{"formula": "cubic boron nitride", "case": "In atom occupying a B lattice site, substitution level 1/27", "xc": "HSE06", "substitution energy E_sub [eV]": 10.74}
{"formula": "Pt2SSe2Te", "sg": "Cm", "case": "P atom occupying a S lattice site (site 1 of 2), substitution level 1/6", "xc": "rVV10", "DOS near E_F (about ±0.4 eV) [states/eV per atom]": 0.289}
{"formula": "hexagonal LaH3O3", "sg": "P63/m", "case": "neutral H vacancy, 28-atom cell", "xc": "PBEsol+D3(BJ)", "total spin moment m_s of the cell [μB]": 1, "maximum site-projected spin moment [μB]": 0.801}
{"formula": "magnesium sulphide (MgS)", "sg": "P42/mnm", "xc": "r2SCAN", "B_0 [GPa]": 56, "experiment": "MgS (Fm-3m): bulk modulus 78.9 GPa (powder, high-pressure equation of state)"}